Calculated properties

Crystal, Space group, Case, Method, Remark, Mean atomic volume [Å³ per atom], experiment
Ag2MgGeS4, "P-42m, #111", -, PET-OMat-S (machine-learned potential), -, 22.9, -
AlGa3Sb2PN, "Pm, #6", -, r2SCAN+SOC, -, 20.9, -
PdPtSe4, "C2/m, #12", "(100) biaxial strain, ε = +0.75%", r2SCAN+D3(BJ)-ATM, -, 20.5, -
LaLuCu2O2Te2, P4mm, -, DFT (PBEsol), -, 18.5, -
ordered AgAl0.5In0.5, "R3m, #160", -, DFT (r2SCAN), -, 19.8, -
WNbC, "P4/nmm, #129", -, optB86b-vdW, -, 13.1, -
LuIr, P63/mmc, +2.4% uniaxial strain along [0001], HSE12s, -, 21.5, unstrained LuIr (Pm-3m): volume 18.46 Å³/atom (diffraction)
SnCdAg2STe3, "Cm, #8", -, HSE12s, -, 31.5, -
kesterite Cu2ZnSnSe4, I-4, -, DFT (LDA), -, 22.1, Cu2ZnSnSe4 (I-42m): volume 22.93 Å³/atom (diffraction)
PbVO2, "R-3m, #166", uniaxially strained by -1% along [11-20], hybrid DFT (HSE06), -, 14.5, -
ordered CsBa0.5Sr0.5As0.5Sb0.5, "Pmm2, #25", -, DFT (r2SCAN), -, 47.3, -
ZrYB4, "P6/mmm, #191", -, PET-OMat-S (machine-learned potential), -, 11.1, -
PbBa2F6, "Immm, #71", "(010) biaxial strain, ε = +1.6%", SevenNet-l3i5+D3(BJ) (machine-learned potential), -, 19.7, -
BaSrCdBr6, Imm2, -, DFT (r2SCAN), -, 33.6, -
RuLiF6, "P312, #149", "(0001) biaxial strain, ε = -1.2%", hybrid DFT (HSE06), -, 12.1, -
AgTl2AsS2, I-4m2, at 1 GPa, hybrid DFT (HSE06), -, 26.9, -
ordered LiGaS1.5Se0.5, "C2, #5", -, rMS-RPBEl, -, 21.7, -
alpha-SnS, Pnma, -2.25% biaxial strain in the (001) plane, MS1, doubtful: the cell may not be fully relaxed, 25.1, unstrained SnS (Pnma): volume 24.31 Å³/atom (diffraction)
GaZr2C, "P6_3/mmc, #194", -, DFT (PBEsol), -, 16.6, -
ordered CsLi2P0.5Sb0.5, "Pmm2, #25", -, HISS+SOC, -, 28.2, -
ZnSc4As4S, R3m, -, PET-OMat-S (machine-learned potential), -, 27.1, -
BiIn2SbS2, "Cm, #8", -, r2SCAN+D3(BJ), -, 29.8, -
Al2Sc5N7, "R-3m, #166", -, DFT (r2SCAN), -, 10.5, -
ordered Ba0.5Sr0.5W0.5Mo0.5O4, "I-4, #82", -, DFT (r2SCAN), -, 15.7, -
AuTaTi, "P4/nmm, #129", -, HISS+SOC, -, 17.1, -
Ni2Nb, "Immm, #71", "(001) biaxial strain, ε = +2.4%", r2SCAN+rVV10, -, 13.1, -
Li2MgCdSb2, P-4m2, -, DFT (r2SCAN), -, 24.6, -
CuCaO2, "Cmmm, #65", -, DFT (PBEsol), -, 11.5, -
Al3Pt4La, "R-3m, #166", -, SG4, -, 17.3, -
HfSc2SrO6, "P-3m1, #164", -, DFT (r2SCAN), -, 13.6, -
Cd2OS, "P3m1, #156", at p = 0.5 GPa, r2SCAN+D3(BJ)+SOC, -, 20.1, -
SnIn, "P4/mmm, #123", at p = 4 GPa, DFT (r2SCAN), -, 25.0, -